Computed values

When the (20-1) surface of Ag3AuCd in P21/m is calculated with r²SCAN, the work function is 4.47 eV. When Hf3B3C(131) in Cmcm is calculated with r²SCAN, the work function is 3.92 eV. When the (113) surface of Pd8Sn2As in P4/mmm is calculated with LDA, the work function is 5.07 eV. When Rh3ZrB(110) in Pm-3m is calculated with r²SCAN, the work function is 4.02 eV. When Zn3RhMg2(10-11) in R-3m is calculated with r²SCAN, the work function is 3.63 eV. Measurements on Zr (P63/mmc) find a work function of 4.05 eV (photoelectric measurement). We ran r²SCAN+rVV10 on alpha-zirconium(21-30) and found that its work function is 3.38 eV. When the (111) surface of CuRh2Te4 in Fd-3m is calculated with r²SCAN, the work function is 4.67 eV. When Pd5Co3(104) in P4/mmm is calculated with RPBE, the work function is 4.72 eV. When the (301) surface of Ta2NbB2 in P4/mbm is calculated with r²SCAN, the work function is 4.09 eV. We ran r²SCAN on the (010) surface of Sr2Ni9Sn in Cmmm and found that its work function is 2.87 eV. We ran r²SCAN on Ni5Fe7(061) in Cmmm and found that its work function is 4.83 eV. When gadolinium(II) oxide(331) in Fm-3m is calculated with r²SCAN, the work function is 3.25 eV. In experiments on NbSi2 (P6222), the work function is 4.2 eV. We ran r²SCAN on C40 niobium disilicide(22-43) in P6222 and found that its work function is 4.40 eV. When Hf4ScN5(105) in Immm is calculated with r²SCAN, the work function is 1.99 eV. We ran r²SCAN on Cu2PdTi(021) in Pmmn and found that its work function is 4.47 eV. We ran r²SCAN on AlFeV6(201) in Pm-3 and found that its work function is 4.19 eV. We ran r²SCAN+rVV10 on Tl8Ba(211) in I4/mmm and found that its work function is 3.43 eV. We ran r²SCAN on the (100) surface of FeCo5Ga6 in Immm and found that its work function is 4.74 eV. When Ni3LaGe2(121) in Imma (without spin polarization) is calculated with r²SCAN, the work function is 3.76 eV. When the (-211) surface of Ti4Nb3Mo2 in P-1 is calculated with GGA-PBEsol, the work function is 4.52 eV. We ran r²SCAN on Al4InNi5(105) in P4/mmm (without spin polarization) and found that its work function is 4.75 eV. We ran r²SCAN on the (103) surface of MgNi2Si2 in I4/mmm (no spin) and found that its work function is 4.45 eV. When cubic perovskite Rh3ScB(210) is calculated with r²SCAN, the work function is 4.12 eV. We ran r²SCAN on the (10-10) surface of Nb2PtAl3 in P63/mmc and found that its work function is 4.00 eV.